Computed values

- BaSnN₂ [No. 129]: r2SCAN+rVV10 formation energy from the elements -0.4 eV per atom
- MgLu₂SiO₆ [No. 148]: MACE-MPA-0 (machine-learned potential) C44 54.87 GPa, isotropic Poisson ratio (VRH) 0.240, polycrystalline longitudinal elastic wave velocity vl 5.077 km/s, transverse wave speed cT in a polycrystalline solid 2.970 km/s, elastic-constant Debye temperature TD 448.1 K
- BiAlO₃ [No. 8]: DFT-r2SCAN volume per atom 12 Å³ per atom
- CaMgAgY [F-43m]: optB88-vdW min. optical phonon freq. at Γ (imag. as negative) 87.62 cm^-1
- ScPt₂Si₂ [No. 12]: DFT-HSE06 min. optical phonon freq. at Γ (imag. as negative) 91.76 cm^-1
- Mg₂SnGeP₄ [No. 82]: DFT-HSE06 calculated direct gap Eg,dir 2.271 eV, reciprocal of the direction-averaged inverse hole effective mass 0.333 m₀
- FeRh₂In [No. 123], under uniaxial strain of -3% in the [100] direction: N12 net spin moment 1.0 μB/atom
- CsAlTe₂ [No. 15]: DFT-r2SCAN reciprocal of the direction-averaged inverse hole effective mass 0.980 m₀, highest Γ-point phonon frequency of the simulation cell 358.6 cm^-1
- K₅CuSbAs [No. 160]: DFT-PBEsol C33 48.18 GPa, C44 1.97 GPa, isotropic Poisson ratio (VRH) 0.348
- GeSnS₂Se₂ [No. 6]: r2SCAN+rVV10 ⟨d⟩ from the Ge site to its 6 NNs 2.516 angstrom
- NaLuTe₂ [No. 166]: DFT-r2SCAN formation energy from the elements -1.5 eV per atom
- Sc₂Zr₃N₄ [No. 164]: WC volume per atom 13 Å³ per atom
- HfGeO4 [I41/a], +2.4% biaxial strain in the (001) plane, other dimensions held: SevenNet-l3i5 (machine-learned potential) strain energy 20.42 meV/atom, mean in-plane stress (negative in compression) 12.30 GPa
- HfZrIr₂As₂ [No. 115]: PET-OMat-S (machine-learned potential) volume per atom 19 Å³ per atom
- ScHfP₂ [No. 123]: DFT-HSE06 C13 37.67 GPa, C33 323.2 GPa, C44 65.70 GPa, isotropic Poisson ratio (VRH) 0.226, polycrystalline longitudinal elastic wave velocity vl 6.147 km/s, transverse wave speed cT in a polycrystalline solid 3.658 km/s
- TeO2 [Fdd2], -1% uniaxial strain along [010]: DFT-PBEsol (remark: doubtful: it relaxed to a cell whose proportions differ from the given one's by over 8%) volume per atom 15 Å³ per atom [lab value: unstrained TeO2 (P41212): volume 14.70 Å³/atom (diffraction)]
- InGa2AlSb4 [I-4]: PET-MAD-S 1.6 (machine-learned potential) volume per atom 30 Å³ per atom
- CdZnSi2SbP3 [P1], at 2 GPa: DFT-PBEsol min. optical phonon freq. at Γ (imag. as negative) 60.97 cm^-1
- NaSnP [No. 186]: DFT (LDA) calculated bandgap 0.4 eV [lab value: optical gap 0.95 eV (from a Tauc plot for an indirect gap, at an unstated temperature, by diffuse reflectance)]
- ScTiSi [P4/nmm]: DFT-PBEsol (remark: without LO-TO splitting) highest-frequency Γ mode without LO–TO splitting 327 cm^-1
- LaSH [No. 194]: DFT-PBEsol reciprocal of the direction-averaged inverse hole effective mass 1.041 m₀, VRH shear modulus G 57.29 GPa, aggregate Young's modulus Y (VRH) 140.9 GPa, C11 175.5 GPa, C12 50.95 GPa
- BeCd₃S₄ [No. 215]: SevenNet-0 (machine-learned potential) volume per atom 23 Å³ per atom
- Ba2Zn2GeSn [P-6m2]: DFT-r2SCAN a-axis length 4.556 angstrom, unit-cell parameter c 9.928 angstrom, density ρ 5.553 g/cm3, mean nearest-neighbour distance 2.937 angstrom
- NaAgCdGeO₄ [No. 82]: SevenNet-l3i5 (machine-learned potential) K0 77 GPa